CdIr₂O₄ (Fd3̄m, no. 227) (temperature: 300) was studied in r2SCAN meta-GGA, where its lattice thermal conductivity along the most conductive direction at 300 K (BTE, r2SCAN) equals 26.22 W/(m K), its isotopically pure average lattice thermal conductivity at 300 K (r2SCAN, BTE) equals 26.82 W/(m K), its four-phonon scattering fraction for heat-carrying modes at 300 K from the Boltzmann transport equation with r2SCAN equals 7.1 %, its phonon mean free path at 50% cumulative lattice thermal conductivity at 300 K (BTE, r2SCAN) equals 98.8 nm, its κL along a at 300 K (BTE, r2SCAN) equals 26.22 W/(m K) and its κ_lat,b (300 K, BTE, r2SCAN) equals 26.22 W/(m K).
AgCuB₂Se₄ (P222₁, no. 17) was studied in r2SCAN meta-GGA, where its lattice thermal conductivity along the most conductive direction at 300 K (BTE, r2SCAN) equals 1.02 W/(m K).
In experiments on ScBO3 (R-3c), the thermal conductivity is 23 W/(m K) (along c, 300 K, absolute steady-state longitudinal heat flow). calcite-type ScBO3 (R-3c) (temperature: 300) was studied in r2SCAN meta-GGA, where its lattice thermal conductivity along the most conductive direction at 300 K (BTE, r2SCAN) equals 18.33 W/(m K), its isotopically pure average lattice thermal conductivity at 300 K (r2SCAN, BTE) equals 18.13 W/(m K), its four-phonon scattering fraction for heat-carrying modes at 300 K from the Boltzmann transport equation with r2SCAN equals 5.0 %, its phonon mean free path at 50% cumulative lattice thermal conductivity at 300 K (BTE, r2SCAN) equals 32.9 nm, its κL along a at 300 K (BTE, r2SCAN) equals 18.33 W/(m K) and its κ_lat,b (300 K, BTE, r2SCAN) equals 18.33 W/(m K).
ZrGeO4 (I41/a) (temperature: 300) was studied in r2SCAN meta-GGA, where its lattice thermal conductivity along the most conductive direction at 300 K (BTE, r2SCAN) equals 15.11 W/(m K), its isotopically pure average lattice thermal conductivity at 300 K (r2SCAN, BTE) equals 13.59 W/(m K), its four-phonon scattering fraction for heat-carrying modes at 300 K from the Boltzmann transport equation with r2SCAN equals 2.0 %, its phonon mean free path at 50% cumulative lattice thermal conductivity at 300 K (BTE, r2SCAN) equals 33.3 nm, its κL along a at 300 K (BTE, r2SCAN) equals 15.11 W/(m K) and its κ_lat,b (300 K, BTE, r2SCAN) equals 15.11 W/(m K).
zincblende gallium nitride (F4̄3m, no. 216) was studied in r2SCAN meta-GGA, where its lattice thermal conductivity along the most conductive direction at 300 K (BTE, r2SCAN) equals 224.11 W/(m K).
Within r2SCAN+rVV10, Sn2TeSe (P21/c) (temperature: 300) is found to have a lattice thermal conductivity along the most conductive direction at 300 K (BTE, r2SCAN) of 1.40 W/(m K), an isotopically pure average lattice thermal conductivity at 300 K (r2SCAN, BTE) of 1.01 W/(m K), a four-phonon scattering fraction for heat-carrying modes at 300 K from the Boltzmann transport equation with r2SCAN of 14.6 %, a phonon mean free path at 50% cumulative lattice thermal conductivity at 300 K (BTE, r2SCAN) of 11.3 nm, a κL along a at 300 K (BTE, r2SCAN) of 1.09 W/(m K) and a κ_lat,b (300 K, BTE, r2SCAN) of 0.66 W/(m K).
PbPtS3 (Pnma) (temperature: 300) was studied in r2SCAN+rVV10, where its lattice thermal conductivity along the most conductive direction at 300 K (BTE, r2SCAN) equals 8.24 W/(m K), its isotopically pure average lattice thermal conductivity at 300 K (r2SCAN, BTE) equals 3.80 W/(m K), its four-phonon scattering fraction for heat-carrying modes at 300 K from the Boltzmann transport equation with r2SCAN equals 11.0 %, its phonon mean free path at 50% cumulative lattice thermal conductivity at 300 K (BTE, r2SCAN) equals 16.8 nm, its κL along a at 300 K (BTE, r2SCAN) equals 1.76 W/(m K) and its κ_lat,b (300 K, BTE, r2SCAN) equals 8.24 W/(m K).
Within r2SCAN meta-GGA, CuInSeS (Pmm2) (temperature: 300) is found to have a lattice thermal conductivity along the most conductive direction at 300 K (BTE, r2SCAN) of 9.31 W/(m K), an isotopically pure average lattice thermal conductivity at 300 K (r2SCAN, BTE) of 8.21 W/(m K), a proportion of the scattering of heat-conducting phonons due to four-phonon processes at 300 K with the r²SCAN meta-GGA of 23 %, a phonon mean free path at 50% cumulative lattice thermal conductivity at 300 K (BTE, r2SCAN) of 253.9 nm, a κL along a at 300 K (BTE, r2SCAN) of 9.31 W/(m K) and a κ_lat,b (300 K, BTE, r2SCAN) of 8.40 W/(m K).
Within r2SCAN meta-GGA, Sr₃GeO₅ (P4/ncc, no. 130) (temperature: 300) is found to have a lattice thermal conductivity along the most conductive direction at 300 K (BTE, r2SCAN) of 2.46 W/(m K), an isotopically pure average lattice thermal conductivity at 300 K (r2SCAN, BTE) of 2.37 W/(m K), a four-phonon scattering fraction for heat-carrying modes at 300 K from the Boltzmann transport equation with r2SCAN of 13.0 %, a phonon mean free path at 50% cumulative lattice thermal conductivity at 300 K (BTE, r2SCAN) of 9.8 nm, a κL along a at 300 K (BTE, r2SCAN) of 2.46 W/(m K) and a κ_lat,b (300 K, BTE, r2SCAN) of 2.46 W/(m K).
Within r2SCAN+rVV10, MgGeN2 (I-42d) (temperature: 300) is found to have a lattice thermal conductivity along the most conductive direction at 300 K (BTE, r2SCAN) of 72.44 W/(m K), an isotopically pure average lattice thermal conductivity at 300 K (r2SCAN, BTE) of 76.89 W/(m K), a four-phonon scattering fraction for heat-carrying modes at 300 K from the Boltzmann transport equation with r2SCAN of 1.8 %, a phonon mean free path at 50% cumulative lattice thermal conductivity at 300 K (BTE, r2SCAN) of 189.8 nm, a κL along a at 300 K (BTE, r2SCAN) of 66.83 W/(m K) and a κ_lat,b (300 K, BTE, r2SCAN) of 66.83 W/(m K).
CsInWO₄BrCl (P1̄, no. 2) was studied in r2SCAN meta-GGA, where its lattice thermal conductivity along the most conductive direction at 300 K (BTE, r2SCAN) equals 0.70 W/(m K).
Cd₄In₆Sb₁₂Te (I4̄3m, no. 217) (temperature: 300) was studied in r2SCAN meta-GGA, where its lattice thermal conductivity along the most conductive direction at 300 K (BTE, r2SCAN) equals 2.83 W/(m K), its isotopically pure average lattice thermal conductivity at 300 K (r2SCAN, BTE) equals 2.85 W/(m K), its four-phonon scattering fraction for heat-carrying modes at 300 K from the Boltzmann transport equation with r2SCAN equals 11.6 %, its phonon mean free path at 50% cumulative lattice thermal conductivity at 300 K (BTE, r2SCAN) equals 175.2 nm, its κL along a at 300 K (BTE, r2SCAN) equals 2.83 W/(m K) and its κ_lat,b (300 K, BTE, r2SCAN) equals 2.83 W/(m K).
FeAl₄N₅ (I4̄, no. 82) (temperature: 300) was studied in r2SCAN meta-GGA (remark: without scattering by spins), where its lattice thermal conductivity along the most conductive direction at 300 K (BTE, r2SCAN) equals 114.98 W/(m K), its isotopically pure average lattice thermal conductivity at 300 K (r2SCAN, BTE) equals 115.87 W/(m K), its κL along a at 300 K (BTE, r2SCAN) equals 114.98 W/(m K), its κ_lat,b (300 K, BTE, r2SCAN) equals 114.98 W/(m K) and its lattice thermal conductivity along the c axis at 300 K (BTE, r2SCAN) equals 112.45 W/(m K).
Within r2SCAN meta-GGA, CsZnInTe₃ (C2/c, no. 15) (temperature: 300) is found to have a lattice thermal conductivity along the most conductive direction at 300 K (BTE, r2SCAN) of 0.41 W/(m K), an isotopically pure average lattice thermal conductivity at 300 K (r2SCAN, BTE) of 0.34 W/(m K), a four-phonon scattering fraction for heat-carrying modes at 300 K from the Boltzmann transport equation with r2SCAN of 25.8 %, a phonon mean free path at 50% cumulative lattice thermal conductivity at 300 K (BTE, r2SCAN) of 5.1 nm, a κL along a at 300 K (BTE, r2SCAN) of 0.40 W/(m K) and a κ_lat,b (300 K, BTE, r2SCAN) of 0.40 W/(m K).
Cd₂ZnBe₇Te₁₀ (P4̄m2, no. 115) (temperature: 300) was studied in r2SCAN+rVV10, where its lattice thermal conductivity along the most conductive direction at 300 K (BTE, r2SCAN) equals 10.75 W/(m K), its isotopically pure average lattice thermal conductivity at 300 K (r2SCAN, BTE) equals 9.22 W/(m K), its four-phonon scattering fraction for heat-carrying modes at 300 K from the Boltzmann transport equation with r2SCAN equals 12.1 %, its phonon mean free path at 50% cumulative lattice thermal conductivity at 300 K (BTE, r2SCAN) equals 45.0 nm, its κL along a at 300 K (BTE, r2SCAN) equals 10.75 W/(m K) and its κ_lat,b (300 K, BTE, r2SCAN) equals 10.75 W/(m K).
BeTa₂SiO₈ (I4̄m2, no. 119) (temperature: 300) was studied in r2SCAN meta-GGA, where its lattice thermal conductivity along the most conductive direction at 300 K (BTE, r2SCAN) equals 14.38 W/(m K), its isotopically pure average lattice thermal conductivity at 300 K (r2SCAN, BTE) equals 13.85 W/(m K), its four-phonon scattering fraction for heat-carrying modes at 300 K from the Boltzmann transport equation with r2SCAN equals 4.2 %, its phonon mean free path at 50% cumulative lattice thermal conductivity at 300 K (BTE, r2SCAN) equals 57.8 nm, its κL along a at 300 K (BTE, r2SCAN) equals 14.38 W/(m K) and its κ_lat,b (300 K, BTE, r2SCAN) equals 14.38 W/(m K).
Mg₂NbO₂F₃ (Pmn2₁, no. 31) (temperature: 300) was studied in r2SCAN meta-GGA, where its lattice thermal conductivity along the most conductive direction at 300 K (BTE, r2SCAN) equals 24.66 W/(m K), its isotopically pure average lattice thermal conductivity at 300 K (r2SCAN, BTE) equals 14.82 W/(m K), its four-phonon scattering fraction for heat-carrying modes at 300 K from the Boltzmann transport equation with r2SCAN equals 5.6 %, its phonon mean free path at 50% cumulative lattice thermal conductivity at 300 K (BTE, r2SCAN) equals 23.0 nm, its κL along a at 300 K (BTE, r2SCAN) equals 24.66 W/(m K) and its κ_lat,b (300 K, BTE, r2SCAN) equals 4.10 W/(m K).
Within r2SCAN meta-GGA, ScGaO₃ (C2/m, no. 12) (temperature: 300, grain: 20) is found to have a lattice thermal conductivity along the most conductive direction at 300 K (BTE, r2SCAN) of 32.15 W/(m K), an isotopically pure average lattice thermal conductivity at 300 K (r2SCAN, BTE) of 22.21 W/(m K), a four-phonon scattering fraction for heat-carrying modes at 300 K from the Boltzmann transport equation with r2SCAN of 4.0 %, a phonon mean free path at 50% cumulative lattice thermal conductivity at 300 K (BTE, r2SCAN) of 61.3 nm, a κL along a at 300 K (BTE, r2SCAN) of 15.38 W/(m K) and a κ_lat,b (300 K, BTE, r2SCAN) of 32.15 W/(m K).
AlSiCN (Pmn2₁, no. 31) (temperature: 300) was studied in r2SCAN meta-GGA, where its lattice thermal conductivity along the most conductive direction at 300 K (BTE, r2SCAN) equals 295.15 W/(m K), its isotopically pure average lattice thermal conductivity at 300 K (r2SCAN, BTE) equals 262.06 W/(m K), its four-phonon scattering fraction for heat-carrying modes at 300 K from the Boltzmann transport equation with r2SCAN equals 1.5 %, its phonon mean free path at 50% cumulative lattice thermal conductivity at 300 K (BTE, r2SCAN) equals 458.3 nm, its κL along a at 300 K (BTE, r2SCAN) equals 295.15 W/(m K) and its κ_lat,b (300 K, BTE, r2SCAN) equals 235.91 W/(m K).
Mg2ZnF6 (P42/mnm) (temperature: 300) was studied in r2SCAN meta-GGA, where its lattice thermal conductivity along the most conductive direction at 300 K (BTE, r2SCAN) equals 10.61 W/(m K), its isotopically pure average lattice thermal conductivity at 300 K (r2SCAN, BTE) equals 9.67 W/(m K), its four-phonon scattering fraction for heat-carrying modes at 300 K from the Boltzmann transport equation with r2SCAN equals 8.0 %, its phonon mean free path at 50% cumulative lattice thermal conductivity at 300 K (BTE, r2SCAN) equals 21.3 nm, its κL along a at 300 K (BTE, r2SCAN) equals 8.97 W/(m K) and its κ_lat,b (300 K, BTE, r2SCAN) equals 8.97 W/(m K).
orthorhombic-I zirconia (Pbca, no. 61) was studied in r2SCAN meta-GGA, where its lattice thermal conductivity along the most conductive direction at 300 K (BTE, r2SCAN) equals 11.76 W/(m K).
Within r2SCAN meta-GGA, BaMg4SnBi2 (R-3m) (temperature: 300) is found to have a lattice thermal conductivity along the most conductive direction at 300 K (BTE, r2SCAN) of 5.21 W/(m K), an isotopically pure average lattice thermal conductivity at 300 K (r2SCAN, BTE) of 4.80 W/(m K), a four-phonon scattering fraction for heat-carrying modes at 300 K from the Boltzmann transport equation with r2SCAN of 12.7 %, a phonon mean free path at 50% cumulative lattice thermal conductivity at 300 K (BTE, r2SCAN) of 39.8 nm, a κL along a at 300 K (BTE, r2SCAN) of 5.21 W/(m K) and a κ_lat,b (300 K, BTE, r2SCAN) of 5.21 W/(m K).
BiIrS (P2₁3, no. 198) (temperature: 300) was studied in r2SCAN+rVV10, where its lattice thermal conductivity along the most conductive direction at 300 K (BTE, r2SCAN) equals 18.53 W/(m K), its isotopically pure average lattice thermal conductivity at 300 K (r2SCAN, BTE) equals 18.65 W/(m K), its four-phonon scattering fraction for heat-carrying modes at 300 K from the Boltzmann transport equation with r2SCAN equals 5.0 %, its phonon mean free path at 50% cumulative lattice thermal conductivity at 300 K (BTE, r2SCAN) equals 172.8 nm, its κL along a at 300 K (BTE, r2SCAN) equals 18.53 W/(m K) and its κ_lat,b (300 K, BTE, r2SCAN) equals 18.53 W/(m K).
In the lab, SiO2 (P42/mnm) shows a thermal conductivity of 80 W/(m K) (single crystal, 295 K, time-domain thermoreflectance). Within r2SCAN meta-GGA, stishovite (silica) (P4₂/mnm, no. 136) (temperature: 300) is found to have a lattice thermal conductivity along the most conductive direction at 300 K (BTE, r2SCAN) of 119.55 W/(m K), an isotopically pure average lattice thermal conductivity at 300 K (r2SCAN, BTE) of 85.79 W/(m K), a four-phonon scattering fraction for heat-carrying modes at 300 K from the Boltzmann transport equation with r2SCAN of 2.1 %, a phonon mean free path at 50% cumulative lattice thermal conductivity at 300 K (BTE, r2SCAN) of 49.1 nm, a κL along a at 300 K (BTE, r2SCAN) of 66.17 W/(m K) and a κ_lat,b (300 K, BTE, r2SCAN) of 66.17 W/(m K).